crystal, space group, functional, volume [Å^3/atom], experiment
C12N8S2, C2/m, r²SCAN+D4, 14, -
SrCuSF, P4/nmm, HSE06, 17, volume 16.94 Å³/atom (diffraction)
In2ZrI6, P21/c, r²SCAN+rVV10, 39, -
Ag2SnBr6, P-31m, r²SCAN+rVV10, 29, -
BaIrCd2, Cmcm, r²SCAN, 26, -
sodium ethanedioate, P-1, HSE06, 12, "Na2C2O4 (P21/c): volume 11.92 Å³/atom (295 K, diffraction)"
CaRh2SiB, Cmcm, r²SCAN, 16, -
Sc3TiVSi4, P21, PBE, 17, -
Zr2GaAl3, P63/mmc, r²SCAN, 17, -
LaFe2P2, I4/mmm, PBE, 16, -
BaIr3ZnAl4, Cmcm, PBEsol, 18, -
NaMgNiH6, F-43m, r²SCAN, 8, -
CdZn3Te4, Cm, HSE06, 31, -
Li2Th2Co15, R-3m, r²SCAN, 13, -
RePt, P4/mmm, r²SCAN, 15, -
CdGa2Te4, I-42m, HSEsol, 31, CdGa2Te4 (I-4): volume 31.32 Å³/atom (diffraction)